Task: estimate the DFT-r2SCAN result for Hf3N4Zr in Pmmm.
Answer: cell length a 3.199 Å, length of lattice vector b 4.532 Å and cell length c 6.418 Å

Task: estimate the DFT-PBE result for nitrogen incorporated on the carbon sublattice (next to 3 Si) in C2NbSi in P3m1 (substitution level 1/16).
Answer: cell length a 3.198 Å, cell length c 11.09 Å, mean distance between the dopant and its 3 nearest neighbours 1.941 Å and change in cell volume per atom -0.654 %

Q: What does PBE+D3(BJ) give for arsenic incorporated on the sulfur sublattice in Ga2SSe in P63mc (1-in-8 doping, with -1.5% equibiaxial strain parallel to (0001))?
A: The cell length a is 3.625 Å, the cell length c is 15.60 Å, the mean distance between the dopant and its 3 nearest neighbours is 2.391 Å and the change in cell volume per atom is -1.589 %.

Q: What does DFT-PBEsol give for phosphorus incorporated on the carbon sublattice (site 1 of 2) in C2Ge3Si5 in Cm (substitution level 1/6)?
A: The cell length a is 6.297 Å, the length of lattice vector b is 3.633 Å, the mean distance between the dopant and its 4 nearest neighbours is 2.408 Å and the change in cell volume per atom is 4.281 %.

Task: estimate the DFT-PBE result for a slab cut parallel to the (11-20) plane of AgCo (around 8 Å thick, {110} surface in the parent cubic setting).
Answer: cell length a 4.704 Å, length of lattice vector b 4.830 Å, ⟨d_NN⟩ 2.507 Å and geometric thickness (center to center of the outermost atoms) 7.124 Å

Task: estimate the DFT-PBE result for iron incorporated on the nickel sublattice (site 2 of 3) in Ag3Ni3Sn2 in P-4m2 (Fe doping level: 16.7%).
Answer: cell length a 4.286 Å, cell length c 6.990 Å, mean distance between the dopant and its 8 nearest neighbours 2.711 Å and change in cell volume per atom 0.634 %

Measurements on GeSe2 (I-42d) find a = 5.731, c = 9.691 Å (powder X-ray diffraction). Measurements on GeSe2 (amorphous) find a density of 4.16 g/cm³ (293 K).
Task: estimate the DFT-PBE result for GeSe2 in I-42d.
Answer: cell length a 6.043 Å, cell length c 9.648 Å, mass per unit volume 4.346 g cm⁻³, ⟨d_NN⟩ 2.402 Å and shortest nearest-neighbor distance 2.402 Å

Task: estimate the DFT-PBE result for zirconium incorporated on the indium sublattice in CuInSSe in P3m1 (substitution level 1/9).
Answer: cell length a 4.086 Å, cell length c 6.595 Å, mean distance between the dopant and its 4 nearest neighbours 2.496 Å and change in cell volume per atom 0.839 %